L21 Ru2MnGa | DFT-LDA | a-axis lattice constant 5.863 angstrom [experiment: a = 5.992 Å (L21, 298 K)]
wolframite-type NiWO4 | PBEsol+U, on the crystal relaxed again in that, with a U of 6.2 eV on Ni and 6.2 eV on W (remark: the highest of several in any direction) | LO phonon frequency at Γ 885 cm-1
hexagonal BaV6O11 [P6_3/mmc, hexagonal] | r2SCANh | magnetization M 0.56 μB/atom
cooperite (PtS) | r2SCAN+D3 | computed direct band gap 0.83 eV [experiment: optical gap = 0.8 eV (298 K)]
ferroelectric NaNO2, at the r2SCAN geometry | RPA (remark: Reuss's bound; only a stand-in for this quantity) | bulk elastic modulus 29 GPa [experiment: bulk modulus = 21.9 GPa (single crystal, diamond-anvil single-crystal XRD)]
ceria (CeO2) [Fm-3m], on the r2SCAN structure | B3LYP | computed bandgap energy 3.77 eV [experiment: optical gap = 3.25 eV (from O 2p to Ce 4f states, at an unstated temperature, by diffuse reflectance)]
Heusler Ru2MnGe | r²SCAN | formation energy per atom -0.34 eV atom⁻¹
Rb2ZrF6 [P-3m1] | rev-vdW-DF2 (remark: without LO-TO splitting) | highest Γ-point phonon frequency 564 cm-1
rocksalt PbTe | PBE+D3 (remark: of the electrons alone, at long wavelengths) | optical index n 5.32 | refractive index anisotropy (Δn) 0.000 [experiment: refractive index = 5.64 (infrared)]
YRh2 [Fd-3m] | HSE | volume per atom 17.4 Å³ per atom [experiment: volume = 17.49 Å³/atom (diffraction)]
rhombohedral Sb | PBE+D3 | bulk elastic modulus 46 GPa [experiment: bulk modulus = 38.3 GPa (298 K)]
corundum-type Cr2O3 | GGA-PBEsol | elastic tensor component C33 352 GPa | elastic tensor component C44 153 GPa | elastic tensor component C66 83.1 GPa [experiment: C33 = 362 GPa (single crystal), C44 = 159 GPa (eskolaite, 298 K)]